We ran r2SCAN+rVV10 on BSb (space group F-43m) and found that its density is 6.13 g/cm³, its energy above competing phases is 301 meV/atom and its cohesive energy is 4.22 eV/atom.

We ran r2SCAN+U on NaCuO2 (space group Pnma) and found that its density is 4.38 g/cm³ and its energy above competing phases is 15 meV/atom.

We ran Boltzmann equation in PET-MAD, on a structure that the potential relaxed and DFT didn't on CuPO3 (space group P2_12_12_1) (temperature: 300) and found that its share of the lattice thermal conductivity that is tunnelling between modes at 300 K by the Boltzmann equation in a learned potential is 21.00 %, its share of the heat-carrying phonons' scattering that is by four-phonon collisions at 300 K by the Boltzmann equation in a learned potential is 21.0 %, its free path beyond which half of the heat is carried at 300 K by the Boltzmann equation in a learned potential is 2.6 nm, its lattice thermal conductivity along a at 300 K by the Boltzmann equation in a learned potential is 1.37 W/(m K), its lattice thermal conductivity along b at 300 K by the Boltzmann equation in a learned potential is 1.11 W/(m K) and its lattice thermal conductivity along c at 300 K by the Boltzmann equation in a learned potential is 1.74 W/(m K).

When ZnAlNOF6 (space group Pnma) is calculated with HSE06+D3, the calculated band gap is 4.31 eV.

When K5NaNi4O8 (space group Cm) (temperature: 300) is calculated with Boltzmann equation in PET-OMat, on a structure that the potential relaxed and DFT didn't, the mean lattice thermal conductivity at 300 K by the Boltzmann equation in a learned potential is 1.31 W/(m K), the lattice thermal conductivity in its best direction at 300 K by the Boltzmann equation in a learned potential is 2.32 W/(m K), the lattice thermal conductivity in its worst direction at 300 K by the Boltzmann equation in a learned potential is 0.51 W/(m K), the ratio of the best direction's lattice thermal conductivity to the worst's at 300 K by the Boltzmann equation in a learned potential is 4.51, the mean lattice thermal conductivity with one isotope of each element at 300 K by the Boltzmann equation in a learned potential is 1.32 W/(m K) and the mean width of the phonons, as a share of their frequency, at 300 K by the Boltzmann equation in a learned potential is 6.65 %.

We ran r2SCAN, Reuss's bound at 300 K on Mg2GeO4 (space group I-42d) and found that its Reuss bulk modulus at 300 K by r2SCAN is 100.8 GPa. Measurements on Mg2GeO4 (phase not stated) find a bulk modulus of 179 GPa.

We ran Boltzmann equation in PET-MAD, on a structure that the potential relaxed and DFT didn't on ZnSiAs2 (space group I-42d) (temperature: 300) and found that its share of the lattice thermal conductivity that is tunnelling between modes at 300 K by the Boltzmann equation in a learned potential is 0.72 %, its share of the heat-carrying phonons' scattering that is by four-phonon collisions at 300 K by the Boltzmann equation in a learned potential is 10.3 %, its free path beyond which half of the heat is carried at 300 K by the Boltzmann equation in a learned potential is 252.5 nm, its lattice thermal conductivity along a at 300 K by the Boltzmann equation in a learned potential is 25.20 W/(m K), its lattice thermal conductivity along b at 300 K by the Boltzmann equation in a learned potential is 25.20 W/(m K) and its lattice thermal conductivity along c at 300 K by the Boltzmann equation in a learned potential is 23.02 W/(m K). As measured, ZnSiAs2 (I-42d) has a thermal conductivity of 14 W/(m K) (300 K) and a thermal conductivity of 0.14 W/(cm K) (300 K).

When AgNO3 (space group R3c) is calculated with BSE on r2SCAN, the linear dichroism of the O K edge is 6.87 Mb and the depth of the O K edge's first peak under the conduction band by the Bethe-Salpeter equation is 3.0 eV.

We ran DFT-r2SCAN on Sc4AsSe3(20-21) (space group P6_3/mmc) and found that its surface energy is 0.92 J/m².

When NbW3C3N (space group Pmm2) is calculated with DFT-r2SCAN, the formation energy is -0.43 eV per atom.

We ran r2SCAN+rVV10 on Be3P2 (space group P-421m) and found that its density is 2.33 g/cm³, its energy above competing phases is 6 meV/atom and its cohesive energy is 4.08 eV/atom. Experiment gives Be3P2 (α, Ia-3) a density of 2.25 g/cm³.

When Sr3SnI2 (space group C2/m) is calculated with r2SCAN+rVV10, the density is 4.37 g/cm³ and the cohesive energy is 3.37 eV/atom.

When Mg3V2O8 (space group R-3m) is calculated with DFT-HSE06, the net magnetic moment is 0.00 μB per atom.

When Li6MgU2O7N2 (space group C2/m) is calculated with DFT-HSE06, the calculated band gap is 2.98 eV.

When the (11-20) surface of KAl3SnP4 (space group P3m1) is calculated with r2SCAN+rVV10, the surface energy is 1.06 J/m².

When Li8Mg3CdSi4Te16(112) (space group P-4) is calculated with DFT-r2SCAN, the surface energy is 0.41 J/m².

We ran DFT-PBEsol on Sc3B4Se (space group P-6m2) and found that its formation energy is -1.01 eV per atom.

When Mg2HgSe3 (space group Cc) is calculated with HSE06 with spin-orbit coupling, the calculated band gap is 2.09 eV.

We ran Boltzmann equation in PET-MAD, on a structure that the potential relaxed and DFT didn't on Ca3Mg2O2N2 (space group R-3m) (temperature: 300, grain: 20) and found that its mean lattice thermal conductivity in grains of 20 nm at 300 K by the Boltzmann equation in a learned potential is 5.42 W/(m K).

When Cu2Ti3Nb2O12 (space group P-1) is calculated with DFT-HSE06, the static dielectric constant is 16.3.

When Pb2MoO4 (space group P-42_1c) (temperature: 300) is calculated with Boltzmann equation in r2SCAN+U, the mean width of the phonons, as a share of their frequency, at 300 K by the Boltzmann equation in r2SCAN+U is 3.70 % and the share of the lattice thermal conductivity that is tunnelling between modes at 300 K by the Boltzmann equation in r2SCAN+U is 24.22 %.

We ran DFT-r2SCAN on Hf4B2N3 (space group P-3m1) and found that its volume is 11.1 Å³ per atom.

When SnNb2O6 (space group C2/c) is calculated with DFT-HSE06, the calculated band gap is 2.50 eV. In experiments on it, the band gap is 2.4 eV.

We ran r2SCAN+U on BaV4O11 (space group Cmc21) and found that its bulk modulus is 56 GPa.

When Li2CdAl (space group F-43m) is calculated with DFT-r2SCAN, the volume is 16.9 Å³ per atom.

We ran DFT-r2SCAN on Rh3Bi2S2(0001) (space group R-3m) and found that its surface energy is 0.50 J/m².

We ran DFT-r2SCAN on Ta16B15 (space group Cmm2) and found that its net magnetic moment is 0.00 μB per atom.

We ran r2SCAN+rVV10 on CsMo2O6 (space group R3m) and found that its density is 5.11 g/cm³, its energy above competing phases is 8 meV/atom and its cohesive energy is 5.55 eV/atom.

We ran r2SCAN+rVV10 on MgGa2Ge2 (space group P-3m1) and found that its formation energy is -0.03 eV per atom.

We ran HSE06 with spin-orbit coupling on Bi2O2(TeO3) (space group Cm) and found that its share of Rashba's pattern in the valence edge's spins in HSE06 is 64 %.

When W2ReO8F (space group C2/m) is calculated with DFT-PBEsol, the volume is 13.7 Å³ per atom.

When Zr2CS2 (space group P-3m1) is calculated with r2SCAN+rVV10, the formation energy is -1.39 eV per atom.